{"formula": "Sr2SnO4", "sg": "Cmce", "case": "Pb substituting for Sn, 1 in 4", "xc": "DFT (r2SCAN)", "computed maximum bandgap in the neighbourhood of the Fermi energy [eV]": 2.969, "computed E_gap (HOMO-LUMO) [eV]": 2.969, "observed": "undoped Sr2SnO4 (Cmce): optical gap = 4.6 eV (roughly, at an unstated temperature, by optical absorption)"}
{"formula": "LiMnO₅P", "sg": "P1̄", "case": "nitrogen replacing phosphorus, on 1 of 4 sublattice sites", "xc": "hybrid DFT (HSE06)", "computed maximum bandgap in the neighbourhood of the Fermi energy [eV]": 2.541, "computed E_gap (HOMO-LUMO) [eV]": 2.541, "total spin magnetic moment of the cell [μ_B]": 0.000, "largest single-site spin moment (m_max) [μ_B]": 2.565}